- Ba₃MoO₆ (space group C2/m, #12): r2SCAN meta-GGA volume 16.9 Å³ per atom
- thortveitite-type indium disilicate, uniaxial [010] strain of -0.8%: r2SCAN meta-GGA computed min. direct gap 3.665 eV
- BBiS₄Sr (space group C2/m, #12): DFT (PBEsol) computed min. direct gap 1.536 eV
- NbS₃SeTi (space group Cm, #8): optB88-vdW (remark: doubtful: it includes the strain energy of another functional's geometry) formation enthalpy -1.37 eV atom⁻¹
- AlH₅Na₂ (space group P4/mmm, #123): HSE06 hybrid DFT computed band gap Eg 2.93 eV
- manganese(II) hexafluorotitanate (space group P1̄, #2): HSE06 hybrid DFT formation enthalpy -3.39 eV atom⁻¹
- fluorite-type In₂Pt, biaxial ε∥ = +2.4%, (111) plane: DFT-LDA computed band gap Eg 0.00 eV
- Al₄As₃In₂N₃ (space group P3m1, #156): r2SCAN+D3(BJ) formation enthalpy -0.51 eV atom⁻¹
- SrMg2H6 (space group P-31m), -2.25% biaxial strain in the (11-20) plane: DFT-LDA lowest ω_opt(Γ) (< 0 if imaginary) -97.76 cm^-1
- AgAuRb₂Se₂ (space group P6̄m2, #187): DFT (PBEsol) (remark: without LO-TO splitting) highest-frequency Γ mode without LO–TO splitting 160 cm^-1
- CCa₂Ge₂Os₂ (space group C2/m, #12), cell parameters taken from Ca₂Fe₂Ge₂C: DFT (PBEsol) lowest ω_opt(Γ) (< 0 if imaginary) 119.8 cm^-1
- AuBiTe₂ (space group R3̄m, #166): PET-OMat-S (machine-learned potential) (remark: without LO-TO splitting) highest-frequency Γ mode without LO–TO splitting 201 cm^-1
- w-boron nitride, biaxial ε∥ = +0.5%, (112̄0) plane: DFT (PBEsol) volume 5.9 Å³ per atom [experimental value: unstrained BN (F-43m): volume 5.91 Å³/atom (diffraction)]
- Au₄CaSrY₂Zn₄ (space group C2/m, #12), +2.4% (001) biaxial strain, out-of-plane dimension fixed: r2SCAN meta-GGA mean nearest-neighbor separation 2.817 angstrom, shortest Zn nearest-neighbour distance 2.614 angstrom, longest center-to-vertex distance in the Zn coordination polyhedron 2.657 angstrom
- AgZn₂Zr₃ (space group P4/mmm, #123): HSE06 hybrid DFT average DOS within approximately ±0.2 eV of the Fermi level 0.574 states/eV per atom
- Al₄NbZr (space group F4̄3m, #216): r2SCAN meta-GGA unit-cell parameter a 7.363 angstrom, ρ 4.860 g cm⁻³, mean nearest-neighbor separation 2.751 angstrom
- ordered Ge₀.₅Si₀.₅C (space group P6̄m2, #187), uniaxial [112̄0] strain of -0.5%: r2SCAN+rVV10 strain energy per atom 0.577 meV/atom, tension-positive uniaxial stress -2.246 GPa
- AlO₆Sn₂Ta (space group R3̄, #148): DFT (PBEsol) c13 91.93 GPa, c33 288.2 GPa, c44 64.81 GPa, ν (Hill average) 0.320, polycrystalline longitudinal sound velocity 5.647 km/s, transverse sound velocity vt of the polycrystalline aggregate 2.904 km/s
- AgAlCu₂ (space group I4/mmm, #139): WC formation enthalpy -0.11 eV atom⁻¹
- Al₃NP₂ (space group P3m1, #156): r2SCAN meta-GGA CBM effective mass 0.21 mₑ
- ZnIn4As4S (space group R3m), on the lattice of ZnIn4P4S: r2SCAN meta-GGA (remark: without LO-TO splitting) highest-frequency Γ mode without LO–TO splitting 337 cm^-1
- CdHgSTe (space group R3m), -3.6% biaxial strain in the (10-10) plane: MACE-MPA-0 (machine-learned potential) volume 30.5 Å³ per atom
- AgPt₃ (space group Pmmm, #47): r2SCAN meta-GGA average DOS within approximately ±0.2 eV of the Fermi level 1.186 states/eV per atom, Fermi-surface average of vF 3.147 10⁵ m/s, modulus of rigidity (Hill average) 50.71 GPa, Hill Young's modulus EH 141.2 GPa, ν (Hill average) 0.392, polycrystalline longitudinal sound velocity 3.944 km/s
- CaO₄Ti₂ (space group Cmcm, #63): GFN1-xTB (tight binding) volume 7.5 Å³ per atom [experimental value: volume 10.87 Å³/atom (diffraction)]